{"compound": "Ba2ZrPoO6", "space_group": "Fm-3m", "method": "HSE06", "calculated energy band gap [eV]": 3.99}
{"compound": "Ba3Pd2Cu2", "space_group": "R-3m", "method": "PBEsol", "ρph(300 K) along the most conductive axis [uOhm cm]": 20.31, "resistivity anisotropy ρ_max/ρ_min": 1.69, "electron-phonon resistivity at 77 K in the Ziman approximation [uOhm cm]": 5.06, "phonon-limited (1/ρ)(dρ/dT) at T = 300 K [% per K]": 0.343, "τ_Drude(300 K) [fs]": 20.3, "PBEsol plasma energy [eV]": 3.20}
{"compound": "Sr3Ba2P3H(110) surface", "space_group": "C2/m", "method": "r²SCAN", "surface energy γ [J m⁻²]": 0.68}
{"compound": "Rh3SrB2", "space_group": "P6/mmm", "method": "r²SCAN", "total magnetic moment per atom [μB per atom]": 0.00}
{"compound": "Tm3CaHO2F6", "space_group": "P21/m", "method": "r²SCAN", "average volume per atom [Å3/atom]": 12.9}
{"compound": "Hf4Te3Se5", "space_group": "Pm", "system": "temperature: 300, bands: hse06", "method": "Boltzmann transport with scattering in proportion to the density of states (r²SCAN's bands fitted to HSE06's, with spin-orbit coupling)", "thermoelectric power of the undoped compound at 300 K, with relaxation time inversely proportional to the density of states [μV K⁻¹]": 183}
{"compound": "triclinic W2La2O9(001) surface", "method": "r²SCAN", "surface energy γ [J m⁻²]": 0.62}
{"compound": "ZrBaN2", "space_group": "P4/nmm", "observed": "smallest direct gap = 1.99 eV (298 K, diffuse reflectance)", "method": "B3LYP", "calculated Eg^dir [eV]": 2.60, "mass per unit volume [g/cc]": 5.69, "signed distance to the hull of all other phases (positive above) [meV atom⁻¹]": -143}
{"compound": "ScCsTe2(10-11) surface", "space_group": "R-3m", "method": "r²SCAN+rVV10", "surface energy γ [J m⁻²]": 0.41}
{"compound": "Ti4ScN4", "space_group": "I4/m", "method": "PBEsol", "ΔEf [eV atom⁻¹]": -1.81}
{"compound": "Rh3LaO6", "space_group": "Cmmm", "method": "r²SCAN", "mass per unit volume [g/cc]": 7.42, "signed distance to the hull of all other phases (positive above) [meV atom⁻¹]": 70, "atomisation energy per atom [eV atom⁻¹]": 5.30, "density of states at the Fermi energy [per eV per atom]": 0.25}
{"compound": "MoSc2C3", "space_group": "P-3m1", "method": "r²SCAN", "ΔEf [eV atom⁻¹]": -0.40}
{"compound": "WHf6O6N6", "space_group": "R-3", "method": "HSE06", "calculated Eg^dir [eV]": 2.97}
{"compound": "Y2LaSr2Se4I2", "space_group": "P-3m1", "method": "r²SCAN+rVV10", "mass per unit volume [g/cc]": 5.29, "signed distance to the hull of all other phases (positive above) [meV atom⁻¹]": 41, "atomisation energy per atom [eV atom⁻¹]": 4.86, "density of states at the Fermi energy [per eV per atom]": 0.40}
{"compound": "ReMoSi2", "space_group": "P4mm", "method": "r²SCAN", "average volume per atom [Å3/atom]": 13.6}
{"compound": "TaAgO3", "space_group": "R-3c", "system": "wavelength: 193", "method": "HSE06 with independent particles, at long wavelengths", "long-wavelength refractive index (HSE06-IPA)": 2.22, "static-limit birefringence Δn(0) at the HSE06 independent-particle level": 0.002}
{"compound": "Cu5Ta3O10", "space_group": "C2/m", "method": "r²SCAN+U", "mass per unit volume [g/cc]": 6.97, "signed distance to the hull of all other phases (positive above) [meV atom⁻¹]": 131}
{"compound": "ZnMgNBr", "space_group": "Pbca", "system": "temperature: 300", "method": "Boltzmann equation in PET-MAD, on a structure that the potential relaxed and DFT didn't", "ratio of coherences' conductivity κC to total lattice thermal conductivity at 300 K (Boltzmann equation, machine-learned force field) [%]": 22.75, "four-phonon scattering rate normalized to the total rate for heat-carrying phonons at 300 K (BTE with MLP force constants) [%]": 9.6, "phonon MFP at 50% of cumulative κL at 300 K from the Boltzmann transport equation with an MLIP [nm]": 15.9, "aa component of the lattice thermal conductivity tensor at 300 K (phonon Boltzmann equation, ML interatomic potential) [W m-1 K-1]": 1.89, "bb component of the lattice thermal conductivity tensor at 300 K (BTE with MLIP force constants) [W m-1 K-1]": 1.83, "MLIP-based BTE lattice thermal conductivity along c at 300 K [W m-1 K-1]": 1.67}
{"compound": "L10 PdZn", "space_group": "P4/mmm", "method": "r²SCAN", "ΔEf [eV atom⁻¹]": -0.59}
{"compound": "In2S3", "space_group": "Fddd", "observed": "In2S3 (I41/amd): bulk modulus = 63 GPa (powder, high-pressure X-ray diffraction)", "method": "r²SCAN", "incompressibility [GPa]": 51}
{"compound": "MnFe3Co4", "space_group": "Im-3m", "method": "r²SCAN", "incompressibility [GPa]": 203}
{"compound": "Ti5Cr4GeO18", "space_group": "P1", "method": "derived from displacements and Berry phases for the dielectric response (r²SCAN)", "frequency of the softest polar mode [cm^-1]": 142}
{"compound": "GeMoN4", "space_group": "R3m", "system": "temperature: 300, grain: 20", "method": "Boltzmann equation in the hybrid HSE06", "direction-averaged lattice thermal conductivity κ_lat at 300 K from the HSE06 phonon BTE [W m-1 K-1]": 100.58, "lattice thermal conductivity along the least conductive direction at 300 K (BTE, HSE06) [W m-1 K-1]": 93.47, "highest-to-lowest directional ratio of lattice thermal conductivity κl at 300 K obtained by solving the BTE with HSE06": 1.23, "mean relative phonon linewidth at 300 K (BTE, HSE06) [%]": 0.35, "relative coherence contribution to the lattice thermal conductivity at 300 K (BTE, HSE06) [%]": 0.08, "isotropically averaged κph for 20 nm grains at 300 K at the HSE06 level [W m-1 K-1]": 14.5}
{"compound": "Si2B", "space_group": "I41/amd", "method": "r²SCAN", "mass per unit volume [g/cc]": 2.52, "signed distance to the hull of all other phases (positive above) [meV atom⁻¹]": 189, "atomisation energy per atom [eV atom⁻¹]": 5.01, "density of states at the Fermi energy [per eV per atom]": 0.22}
{"compound": "CaLu4Hf3N8", "space_group": "R-3m", "method": "r²SCAN", "shear modulus G [GPa]": 168, "Young's modulus (Y) [GPa]": 399}
{"compound": "PtTe4", "space_group": "P4/m", "method": "r²SCAN+rVV10", "calculated energy band gap [eV]": 0.00}
{"compound": "Th3P4-type Ti3N4(321) surface", "space_group": "I-43d", "method": "r²SCAN", "surface energy γ [J m⁻²]": 1.56}
{"compound": "La2VO5", "space_group": "Pnma", "method": "r²SCAN+U", "average volume per atom [Å3/atom]": 15.4}
{"compound": "Be5O2N2", "space_group": "P63/mmc", "method": "r²SCAN", "calculated Eg^dir [eV]": 6.02}
{"compound": "PrAg2Al3", "space_group": "P6/mmm", "method": "r²SCAN", "r2SCAN resistivity of a square wire of width 8 nm at 300 K [uOhm cm]": 36.4}
{"compound": "Zn2MgO3", "space_group": "Cmc21", "system": "temperature: 300", "method": "Boltzmann equation in the hybrid HSE06", "direction-averaged lattice thermal conductivity κ_lat at 300 K from the HSE06 phonon BTE [W m-1 K-1]": 29.59, "lattice thermal conductivity along the least conductive direction at 300 K (BTE, HSE06) [W m-1 K-1]": 27.46, "highest-to-lowest directional ratio of lattice thermal conductivity κl at 300 K obtained by solving the BTE with HSE06": 1.20, "mean relative phonon linewidth at 300 K (BTE, HSE06) [%]": 0.91, "relative coherence contribution to the lattice thermal conductivity at 300 K (BTE, HSE06) [%]": 0.68}
{"compound": "Y2CaSr6O9", "space_group": "P-31m", "method": "r²SCAN+rVV10", "ΔEf [eV atom⁻¹]": -3.07}